Benchmark for chalcopyrite AgGaSe2 (I-42d)

Electronic dielectric constant
- calculated, r²SCAN shifted to the HSE06 gap: 7.17
- calculated, r²SCAN with independent particles and HSE06's gap: 7.15
- calculated, DFT-r2SCAN: 7.76
- calculated, r²SCAN+rVV10 and r²SCAN: 7.75
- calculated, HSEsol: 7.14
- calculated, r²SCAN+rVV10 shifted to the HSE06 gap: 7.22
- calculated, HSE06+D3: 6.92
- calculated, r²SCAN+rVV10 with independent particles and HSE06's gap: 7.22
- calculated, r²SCAN with independent particles and G0W0's gap, on the r²SCAN structure: 7.09
- calculated, r²SCAN with independent particles and HSE06's gap, on the r²SCAN structure: 7.17
- calculated, r²SCANh: 7
- calculated, r²SCAN+rVV10 with independent particles and r²SCAN+rVV10's gap: 8.1
- calculated, DFT-HSE06: 6.91
- calculated, r²SCAN with independent particles and r²SCAN's gap, on the r²SCAN structure: 8
- expt.: 6.8 (298 K)

Volume
- calculated, optB86b-vdW: 25.01 Å³/atom
- calculated, AFQMC on the volume (with the RPA's size correction): 24.5 Å³/atom
- calculated, B3PW91: 25.27 Å³/atom
- calculated, AM05: 24.55 Å³/atom
- calculated, DFT-r2SCAN: 24.87 Å³/atom
- calculated, PBE0: 25.07 Å³/atom
- calculated, PET-OMAD-S+D3(BJ) (machine-learned potential): 23.49 Å³/atom
- calculated, SOGGA: 23.99 Å³/atom
- calculated, DFT (LDA): 23.77 Å³/atom
- calculated, WC: 24.5 Å³/atom
- calculated, r²SCAN+D3(BJ): 24.44 Å³/atom
- calculated, PET-MAD-S 1.6+D3(BJ) (machine-learned potential): 24.41 Å³/atom
- calculated, DFT-PBE: 25.76 Å³/atom
- calculated, rVV10: 26.13 Å³/atom
- expt.: 24.26 Å³/atom (diffraction)
- expt.: 24.42 Å³/atom (diffraction)

C66
- calculated, DFT-PBEsol: 29 GPa
- calculated, PBE0: 28.2 GPa
- calculated, HSEsol: 30.4 GPa
- calculated, r²SCAN+rVV10: 26.6 GPa
- calculated, DFT (LDA): 31.9 GPa
- calculated, r²SCANh: 27.4 GPa
- calculated, DFT-PBE: 26.2 GPa
- calculated, optB86b-vdW: 24.7 GPa
- calculated, r²SCAN+rVV10 and r²SCAN: 26.4 GPa
- calculated, MS2: 27.2 GPa
- calculated, vdW-DF3-opt2: 25.2 GPa
- calculated, r²SCAN0: 28 GPa
- calculated, RPBE: 23.9 GPa
- calculated, DFT-r2SCAN: 27 GPa
- expt.: 24.7 GPa (inelastic neutron scattering)